DFT results

monoclinic CdSbO2F [P2_1/m] by r²SCAN+rVV10 -> cell volume per atom 15.2 Å³ per atom
triclinic C12H18Cd3N12O2S4 [P-1] by r²SCAN+rVV10 -> cell volume per atom 11.2 Å³ per atom
Sc5MgAl4 [P4/mmm] by r2SCAN -> cell volume per atom 19.9 Å³ per atom
orthorhombic ScZnRbTe3 [Cmcm] by r²SCAN+rVV10 -> cell volume per atom 31.7 Å³ per atom
TeO3 [Pna21] by r2SCAN -> cell volume per atom 12.1 Å³ per atom; vs observed: TeO3 (R-3c): volume = 11.35 Å³/atom (diffraction)
orthorhombic In3Pt2Ti2Y [Amm2] by r2SCAN -> cell volume per atom 19.8 Å³ per atom
triclinic C13H14ClN5 [P-1] by r²SCAN+rVV10 -> cell volume per atom 8.9 Å³ per atom
monoclinic FeKRbCl4 [P2_1] by r²SCAN+U+rVV10 -> cell volume per atom 29.5 Å³ per atom